Computed values

We ran DFT (LDA) on GaAlTl2SSe3 (space group P3m1) (remark: doubtful: it includes the strain energy of another functional's geometry) and found that its energy of formation is -0.40 eV per atom.
We ran PET-OMat-S (machine-learned potential) on CoMoSi (space group F-43m) and found that its energy of formation is -0.20 eV per atom.
We ran MACE-MPA-0 (machine-learned potential) on NbAsO5 (niobium oxide arsenate) (space group P4/nmm) and found that its energy of formation is -2.04 eV per atom.
We ran vdW-DF2 on In2CS (space group R3m) and found that its energy of formation is 0.13 eV per atom.
We ran PET-MAD-S 1.6 (machine-learned potential) on Al2GaIn2Sb5 (space group R3m) and found that its energy of formation is -0.23 eV per atom.
We ran DFT (LDA) on AlGa2InSe6 (space group R3) and found that its energy of formation is -0.52 eV per atom.
We ran DFT-PBE on PdPtTe2 (space group P-3m1) and found that its energy of formation is -0.23 eV per atom.
In experiments on PdAu3 (alloy, Fm-3m), the formation enthalpy is -32 kJ/mol, or -0.082 eV/atom (298 K, direct reaction calorimetry). We ran PET-OMAD-S (machine-learned potential) on Cu3Au-type PdAu3 and found that its energy of formation is -0.08 eV per atom.